| Formula | Symmetry | System | Functional | Average volume per atom [Å3/atom] | observed |
|---|---|---|---|---|---|
| orthorhombic lanthanum indium telluride LaInTe₂ | Amm2 | - | mBEEF | 31.4 | - |
| ZrAl | Pnma | - | r2SCAN+SOC | 19.4 | - |
| orthorhombic chromium nitride Cr₄N | Cmmm | - | LDA | 9.9 | - |
| SiGe | P-3m1 | - | GFN1-xTB (tight binding) | 23.1 | - |
| cubic ZnBa₂SeO₆ | Fm3̄m | +1.2% biaxial strain in the (001) plane | B1WC | 12.4 | - |
| zinc-blende ZnSe | F4̄3m | +3% uniaxial strain along [001] | r²SCAN | 22.9 | unstrained ZnSe (F-43m): volume = 22.55 Å³/atom (diffraction) |
| orthorhombic Ta-Pb compound Ta₃Pb | Cmcm | - | GGA-PBEsol | 18.8 | - |
| rhombohedral CdCN₂ (cadmium cyanamide) | R3̄m | +0.75% uniaxial strain along [11-20] | BLYP | 14.3 | unstrained CdCN2 (R-3m): volume = 13.10 Å³/atom (diffraction) |
| tetragonal GaPO₄ (gallium phosphate) | I4̄ | - | HSE | 15.4 | GaPO4 (P3121): volume = 12.60 Å³/atom (173 K, diffraction) |
| delafossite CuYO₂ | R3̄m | - | MACE-MPA-0+D3(BJ) (machine-learned potential) | 15.6 | - |
| orthorhombic V-Mo-Mn-Cr compound V₆Mo₃MnCr₂ | Cmmm | +1.2% uniaxial strain along [010] | HSE | 13.0 | - |
| orthorhombic BiSbIn₂O₆ | Pmn2₁ | +1% uniaxial strain along [001] | GGA-PBEsol | 13.5 | - |
| monoclinic PbIn₂Br₂I₂ | C2/m | +2.4% biaxial strain in the (100) plane | CHGNet 0.3.0 (machine-learned potential) | 40.4 | - |
| orthorhombic ordered SnSe₁.₅S₀.₅ | Fmm2 | - | BEEF-vdW | 26.4 | - |
| tetragonal hafnium tin oxide HfSnO₄ | P4̄2₁m | - | BLYP | 13.3 | - |
| cubic copper hafnium nitride CuHf₃N₄ | Pm3̄m | - | HSE | 11.2 | - |
| monoclinic BAl₆Sb₃As₄ | C2/m | - | HSE | 19.5 | - |
| tetragonal ordered MgS₀.₂Te₀.₈ | I4̄ | - | HSE | 31.2 | - |
| tetragonal Ti-Pt compound Ti₂Pt | I4/mmm | - | rMS-RPBEl | 15.9 | - |
| triclinic IBrCl₂ | P1̄ | - | r2SCAN+D3(BJ) | 31.9 | - |
| cubic Co-Ag compound Co₇Ag | Fm3̄m | - | MACE-MPA-0 (machine-learned potential) | 11.8 | - |
| NbVRuC | P-3m1 | - | MACE-MPA-0 (machine-learned potential) | 12.9 | - |
| monoclinic Rh-Pt compound RhPt₅ | C2/m | +2.4% uniaxial strain along [100] | HSEsol | 14.6 | - |
| Mg4P6Sb12S | I-43m | - | r2SCAN+D4 | 32.0 | - |